{"formula": "PdTl2F6", "sg": "#225", "case": "point defect In_Tl, 1 of 8 replaced", "xc": "DFT-HSE06", "calculated widest gap near the Fermi level [eV]": 2.121, "calculated gap between filled and empty levels [eV]": 2.121}
{"formula": "Cd2ZnTe3", "sg": "#9", "case": "(010) surface plane, d_slab = 13.5 Å", "xc": "DFT-HSE06", "electron affinity [eV]": 3.65}
{"formula": "Mg6ZnGa", "sg": "C2/m", "xc": "HISS", "density of states within about 0.4 eV of the Fermi level [states/eV per atom]": 0.324}
{"formula": "AuSnAs", "sg": "C2", "case": "(100) surface, 16.7 Å film", "xc": "MACE-MPA-0 (machine-learned potential)", "surface energy [J/m2]": 0.34}
{"formula": "Sc5NiAg4", "sg": "#123", "case": "(110) surface plane, d_slab = 9.3 Å", "xc": "DFT-r2SCAN", "density of states within about 0.2 eV of the Fermi level [states/eV per atom]": 0.921}
{"formula": "Ba3Al2GeSi", "sg": "#44", "xc": "DFT-HSE06", "remark": "doubtful: it includes the strain energy of another functional's geometry", "formation energy [eV/atom]": -0.48}
{"formula": "palmierite-type Ba3Nb2O8", "sg": "R-3m", "case": "As substituting for O (2-fold site), 1 in 16", "xc": "DFT-PBEsol", "net spin moment of the cell [μB]": 1, "largest spin moment on one atom [μB]": 0.374}
{"formula": "Pb2SSe", "sg": "#8", "measured": "PbS0.5Se0.5 (alloy, Fm-3m): band gap = 0.33 eV (300 K)", "xc": "DFT-HSE06", "calculated widest gap near the Fermi level [eV]": 0.883, "calculated gap between filled and empty levels [eV]": 0.883}
{"formula": "spinel SnGe2N4", "case": "point defect V_N[0], 28 atoms per supercell", "xc": "r2SCAN+D3(BJ)", "calculated widest gap near the Fermi level [eV]": 1.540, "calculated gap between filled and empty levels [eV]": 0.000}
{"formula": "AuIn", "sg": "#11", "case": "point defect V_In[0], 24 atoms per supercell", "xc": "DFT-r2SCAN", "density of states within about 0.4 eV of the Fermi level [states/eV per atom]": 0.315}
{"formula": "strontium peroxide", "sg": "#63", "xc": "DFT-HSE06", "lattice constant a [Å]": 5.139, "lattice constant b [Å]": 8.282, "lattice constant c [Å]": 4.893}
{"formula": "Ba2Ga3Al4Ge", "sg": "#115", "case": "point defect Ga_Al[0] (site 3 of 3), 40-atom supercell, elemental reference states", "xc": "MACE-MPA-0 (machine-learned potential)", "formation energy [eV]": -0.19}